Computed values

DFT (PBE) gives Cd3Mg3SSe5 (space group P3m1) a density of 4.183 g/cm³, a mean distance to the nearest neighbour of 2.593 Å, a lattice constant a of 4.290 Å, a lattice constant c of 20.85 Å and a mean distance from the Mg site to its 4 nearest neighbours of 2.593 Å. When Ba2LaO6Ru (P-1) at ambient pressure is measured, the ordered moment is 1.96 μB (powder, for Ru, neutron diffraction). DFT (PBE) predicts that Ba$_2$LaO$_6$Ru (space group #148) (at 2.5 GPa) has a largest spin moment on one atom of 1.987 μB.